First-principles data

triclinic Zn₄SiGe₃N₈ [P1, no. 1]
functional: r²SCAN+D3(BJ)
average volume per atom: 11.5 Å³ per atom

Bi3SbSe3Te3 [Cm], +1% biaxial strain in the (001) plane
functional: GGA-PBEsol
average volume per atom: 30.6 Å³ per atom

HT-LiCoO₂
functional: GGA-PBE
average volume per atom: 8.2 Å³ per atom
experimental value: volume 8.06 Å³/atom (diffraction)

orthorhombic Eu₂MoB₂ [Pnma, no. 62]
functional: PBE+U
average volume per atom: 22.4 Å³ per atom

kalsilite (KAlSiO₄) [P6₃, no. 173], -1% biaxial strain in the (0001) plane
functional: GGA-PBE
average volume per atom: 14.7 Å³ per atom
experimental value: unstrained KAlSiO4 (P63): volume 14.35 Å³/atom (diffraction)

rhombohedral CsCd₄P₃ [R3̄m, no. 166]
functional: PET-OMat-S (machine-learned potential)
average volume per atom: 27.0 Å³ per atom

monoclinic Sn₃Si₂GeO₁₂ [P2, no. 3], at 10 GPa
functional: GGA-PBE
average volume per atom: 12.0 Å³ per atom

trigonal Mg₃SSeTe [P3m1, no. 156]
functional: GGA-PBE
average volume per atom: 27.9 Å³ per atom